Computed values

Q: What does r²SCAN+rVV10 give for orthorhombic GaRbSnTe4 in I222?
A: The E_f is -0.56 eV per atom.

Task: estimate the DFT-r2SCAN result for monoclinic KO5TaTe in P21/m.
Answer: E_f -2.21 eV per atom

Q: What does DFT-r2SCAN give for orthorhombic GeHfIr in Pnma?
A: The E_f is -0.87 eV per atom.

Task: estimate the r²SCAN+D4 result for Nb3I7 in P-1.
Answer: E_f -0.59 eV per atom

Q: What does DFT-PBEsol give for orthorhombic Mo2O5 in Cmmm?
A: The E_f is -1.99 eV per atom.

Q: What does DFT-PBE give for rhombohedral HfPd4Sn2Tm in R-3m?
A: The E_f is -0.80 eV per atom.

Q: What does DFT-r2SCAN give for trigonal CrNaO4Rb in P3?
A: The E_f is -2.10 eV per atom.

In experiments on Ge3Ti5 (P63/mcm), the formation enthalpy is -558 kJ/mol (give or take 0.052, by the third law with an estimated entropy, at 298 K, by Knudsen effusion mass spectrometry).
Q: What does DFT-r2SCAN give for hexagonal Ge3Ti5 in P63/mcm?
A: The E_f is -0.75 eV per atom.

As measured, La4Sb3 (I-43d) has a formation enthalpy of -832.1 kJ/mol (300 K, direct-reaction isoperibol calorimetry).
Task: estimate the DFT-r2SCAN result for anti-Th3P4-type La4Sb3.
Answer: E_f -1.33 eV per atom

Q: What does DFT-PBE give for half-Heusler GeIrNb in F-43m?
A: The E_f is -0.61 eV per atom.

Measurements on LiMnO2 (Pmmn) find a formation enthalpy of -839.4 kJ/mol, or -2.175 eV/atom (powder, 300 K).
Task: estimate the DFT-r2SCAN result for tetragonal LiMnO2 in I-42d.
Answer: E_f -2.00 eV per atom

Task: estimate the DFT-r2SCAN result for Mg3NiN in Pm-3m.
Answer: E_f -0.24 eV per atom

Task: estimate the DFT-r2SCAN result for MgNi2Ga in Fm-3m.
Answer: E_f -0.30 eV per atom

Task: estimate the DFT-PBE result for monoclinic La2O6PdZn in P21/c.
Answer: E_f -2.16 eV per atom

Task: estimate the r²SCAN+rVV10 result for hexagonal ordered Cs0.5Rb0.5PdF3 in P63/mmc.
Answer: E_f -2.12 eV per atom

Task: estimate the DFT-r2SCAN result for rhombohedral BaN2Sn in R-3m.
Answer: E_f -0.20 eV per atom

Task: estimate the DFT-r2SCAN result for LuHgSn in P-62m.
Answer: E_f -0.32 eV per atom

Task: estimate the PBE0 result for trigonal F6Li3Sc in P-3c1.
Answer: E_f -3.52 eV per atom

Q: What does DFT-r2SCAN give for orthorhombic Lu2Ni2Sn in Immm?
A: The E_f is -0.58 eV per atom.

Q: What does DFT-PBE give for monoclinic BeO3Zn2 in Cc?
A: The E_f is -1.81 eV per atom.

Q: What does r²SCAN+rVV10 give for ScTh2PSe4 in C2/c?
A: The E_f is -1.88 eV per atom.

Task: estimate the r²SCAN+rVV10 result for Tl2Hg3Ge2Se8 in P222.
Answer: E_f -0.34 eV per atom

Q: What does DFT-r2SCAN give for SmGa2Al2 in I4/mmm?
A: The E_f is -0.49 eV per atom.

Task: estimate the DFT-r2SCAN result for cubic BiO6Ra2Y in Fm-3m.
Answer: E_f -2.62 eV per atom